Simulation summary

Crystal & Symmetry & Case & Method & Volume [Å³/atom] & experiment \\
\hline
MoSi3C4 & #156 & - & rSCAN & 10.9 & - \\
rock-salt RbI & Fm-3m & - & DFT-PBE & 52.5 & volume 49.47 Å³/atom (diffraction) \\
TiRuAl2 & F-43m & - & SevenNet-0 (machine-learned potential) & 14.7 & - \\
cubic perovskite CaNiH3 & - & - & MACE-MPA-0 (machine-learned potential) & 8.9 & volume 8.96 Å³/atom (diffraction) \\
Ag2BC2 & #139 & - & DFT (LDA) & 11.8 & - \\
CsCl-type SiRu & Pm-3m & - & DFT (r2SCAN) & 12.5 & - \\
Ni3Si & Pm-3m & at 1.5 GPa & DFT (r2SCAN) & 10.3 & - \\
beta-tin & - & external pressure of 4.5 GPa & DFT (r2SCAN) & 25.7 & Sn (I41/amd) at ambient pressure: volume 27.06 Å³/atom (298 K, diffraction) \\
NaNbS2 & #194 & -0.5% uniaxial deformation along [0001] & PET-OMat-S+D3(BJ) (machine-learned potential) & 17.4 & unstrained NaNbS2 (P63/mmc): volume 17.81 Å³/atom (diffraction) \\
In2ScN3 & #164 & - & MACE-MPA-0 (machine-learned potential) & 12.5 & - \\
palladium(II) selenide & #194 & - & SevenNet-l3i5 (machine-learned potential) & 19.0 & PdSe (P42/mbc): volume 19.50 Å³/atom (153 K, diffraction) \\
gallium arsenide & - & - & DFT-PBEsol & 22.7 & volume 22.59 Å³/atom (diffraction) \\
SnGe & Pmma & - & PET-OMAD-S (machine-learned potential) & 28.6 & - \\
SrCaW2O8 & #82 & - & PET-OMAD-S (machine-learned potential) & 13.6 & - \\
zinc-blende ZnSe & F-43m & - & DFT-PBE & 23.6 & volume 22.55 Å³/atom (diffraction) \\
NaPCO & #160 & - & DFT (LDA) & 18.5 & - \\
CaCuSe2 & #123 & - & DFT-PBEsol & 22.2 & - \\
CsCl-type LuAg & - & - & PBE+D3(BJ) & 21.8 & - \\
MgCd2S3 & #119 & - & PET-OMat-S (machine-learned potential) & 25.1 & - \\
La2C & #166 & - & DFT-PBE & 28.0 & - \\
AlSb & F-43m & +1.5% biaxial strain in the (110) plane & PBE+D3 & 30.4 & unstrained AlSb (F-43m): volume 28.86 Å³/atom (diffraction) \\
sphalerite-type cadmium selenide & - & biaxial ε_∥ = +2.4%, (001) plane & DFT-PBEsol & 28.5 & unstrained CdSe (P63mc): volume 28.05 Å³/atom (diffraction) \\
Mg3ZnO4 & #221 & biaxial ε_∥ = -1%, (001) plane & DFT-PBEsol & 9.3 & - \\
A15 Nb3Sb & - & - & DFT-PBEsol & 18.0 & volume 18.19 Å³/atom (diffraction) \\